DFT results

When Y₂ScAlN₄ in Cm, monoclinic is calculated with PET-OMAD-S+D3(BJ) (machine-learned potential), the polycrystalline shear modulus in the Voigt-Reuss-Hill approximation is 119.5 GPa, the Hill-averaged Young's modulus is 293.6 GPa, the polycrystalline Poisson's ratio ν (Hill average) is 0.228, the polycrystalline longitudinal sound velocity is 7.994 km/s, the polycrystalline shear wave velocity is 4.745 km/s and the elastic Debye temperature θ_D is 684.1 K.

We ran WC on WMoS2Se2 in P3m1 (at 1.5 GPa) and found that its harmonic mean of the directional hole effective masses is 0.730 mₑ.

When ordered Mg₀.₅Zn₀.₅O in R3̄m, rhombohedral (-0.5% biaxial strain parallel to (0001)) is calculated with MACE-MPA-0 (machine-learned potential), the E_strain is 0.513 meV atom⁻¹ and the average in-plane stress (σ_xx + σ_yy)/2 (tensile > 0) is -1.689 GPa.

We ran GGA-PBE on EuZnAlP2 in P2/m and found that its volume is 20 Å³ per atom.

We ran MACE-MPA-0 (machine-learned potential) on SnZr₃Ge₄ in P4̄3m, cubic and found that its bulk modulus is 54 GPa.

When Sr₂ZrTiO₆ in Pmm2, orthorhombic is calculated with MACE-MPA-0 (machine-learned potential), the E_f is -3.3 eV per atom.

When NiSi2 in Fm-3m (at 3 GPa) is calculated with GGA-PBEsol, the density of states within about 0.2 eV of the Fermi energy is 0.291 states/eV per atom and the mean Fermi velocity ⟨v_F⟩ is 6.523 10⁵ m/s.

When ordered ZnS₀.₅Se₀.₅ in P4̄m2, tetragonal (+0.75% biaxial strain parallel to (001)) is calculated with PET-OMat-S (machine-learned potential), the E_strain is 0.632 meV atom⁻¹ and the average in-plane stress (σ_xx + σ_yy)/2 (tensile > 0) is 0.619 GPa.

We ran r2SCAN+rVV10 on YSb3Te6 in R3m and found that its harmonic mean of the directional hole effective masses is 0.088 mₑ.

We ran PET-MAD-S 1.6 (machine-learned potential) on wurtzite CdS in P6₃mc, hexagonal and found that its E_f is -0.8 eV per atom. As measured, CdS (P63mc) has a formation enthalpy of -161.9 kJ/mol (hexagonal).

We ran GGA-PBEsol on Sr₂TiSnO₆ in P4/mmm, tetragonal (shear strain of +2.25% between the [110] and [001] directions) (remark: doubtful) and found that its harmonic mean of the directional hole effective masses is 1.110 mₑ.

When SnCSi in P3m1, trigonal is calculated with GGA-PBE, the theoretical direct band gap is 0.167 eV.

We ran LDA on Cs₂Al₂SO₃ in R3̄m, rhombohedral (-0.75% biaxial strain parallel to (0001)) and found that its theoretical band gap is 3.3 eV.

We ran GGA-PBEsol on Fe₃N₄ in Fd3̄m, cubic and found that its second-order elastic constant C12 is 227.4 GPa, its second-order elastic constant C44 is 102.0 GPa, its polycrystalline Poisson's ratio ν (Hill average) is 0.344, its polycrystalline longitudinal sound velocity is 8.451 km/s, its polycrystalline shear wave velocity is 4.120 km/s and its elastic Debye temperature θ_D is 671.0 K.

When a sheet of In2TeSe is calculated with LDA (remark: doubtful), the EA is 4.3 eV.

When NdMnAl₄ in Cmcm, orthorhombic is calculated with GGA-PBE, the E_f is -0.3 eV per atom.

When ordered HgSe₀.₅Te₀.₅ in P3m1, trigonal (+3% [112̄0] uniaxial strain, lateral dimensions fixed) is calculated with Stillinger-Weber (force field), the E_strain is 5.856 meV atom⁻¹ and the longitudinal stress in uniaxial tension (+) or compression (−) is 1.998 GPa.

When Ta2HfC3 in Immm is calculated with r²SCAN, the E_f is -0.9 eV per atom.

When HfSi₅N₈ in Pm, monoclinic is calculated with r²SCAN, the harmonic mean of the directional hole effective masses is 1.194 mₑ.

We ran GGA-PBEsol on Cd₄SSe₂Te in Pm, monoclinic (+1.5% biaxial strain parallel to (010)) and found that its a-axis length is 7.161 Å, its b-axis length is 4.261 Å, its cell length c is 7.606 Å, its mass per unit volume is 5.490 g/cm3, its mean nearest-neighbour distance is 2.614 Å and its minimum first-shell distance around Te is 2.777 Å.

When Rb₂NaSbCl₆ in Fm3̄m, cubic (keeping the Rb₂CuSbCl₆ lattice) is calculated with rSCAN, the conduction-band effective mass is 0.56 mₑ.

We ran LAK on In₄NPAs₂ in R3m, rhombohedral (uniaxial [0001] strain of -4.5%) and found that its density of states within about 0.2 eV of the Fermi energy is 0.046 states/eV per atom.

When BN in F4̄3m, cubic is calculated with GGA-PBE, the volume is 6 Å³ per atom. When it is measured, the volume is 5.91 Å³/atom (diffraction).

We ran PBE+D3(BJ) on TiSSe in P3m1, trigonal and found that its volume is 19 Å³ per atom.

We ran non-SCC DFTB (tight binding) on alpha-quartz SiO₂ in P3₁21, trigonal (-0.5% biaxial strain parallel to (0001)) and found that its lowest optical phonon frequency at Γ (imaginary shown as negative) is 113.3 1/cm.

When NiAs-type MoN (uniaxial [11̄00] strain of +0.75%) is calculated with r²SCAN, the density of states within about 0.2 eV of the Fermi energy is 0.443 states/eV per atom and the mean Fermi velocity ⟨v_F⟩ is 7.283 10⁵ m/s.

When Ni₆AlGe in P4/mmm, tetragonal (shear strain of +2.4% between the [001] and [110] directions) is calculated with GGA-PBE, the mean nearest-neighbour distance is 2.504 Å, the minimum first-shell distance around Ge is 2.503 Å and the d_max from Ge to its first coordination shell is 2.551 Å.

When GaAlO₃ in R3c, rhombohedral (-3% biaxial strain parallel to (0001)) is calculated with PET-OMat-S (machine-learned potential), the volume is 9 Å³ per atom.

When PbFCl in F4̄3m, cubic is calculated with PET-OMat-S (machine-learned potential), the volume is 24 Å³ per atom. Measurements on PbFCl (P4/nmm) find a volume of 20.32 Å³/atom (diffraction).

We ran GGA-PBEsol on BaPd₂CTe in P4mm, tetragonal (-3% biaxial strain parallel to (001)) and found that its a-axis length is 3.794 Å, its cell length c is 6.976 Å, its mass per unit volume is 8.098 g/cm3, its mean nearest-neighbour distance is 2.480 Å, its minimum first-shell distance around Pd is 2.133 Å and its d_max from Pd to its first coordination shell is 2.133 Å.

We ran PBE+D3(BJ) on InS in P6₃/mmc, hexagonal (keeping the InSe lattice) and found that its mean nearest-neighbour distance is 2.579 Å and its ⟨d_NN⟩ (S site, 3-fold coordination) is 2.579 Å.

We ran MACE-MPA-0+D3(BJ) (machine-learned potential) on Zn₃Bi₂S₂Cl₈ in C2/m, monoclinic (-1% biaxial strain parallel to (001)) and found that its E_strain is 1.072 meV atom⁻¹ and its average in-plane stress (σ_xx + σ_yy)/2 (tensile > 0) is -0.736 GPa.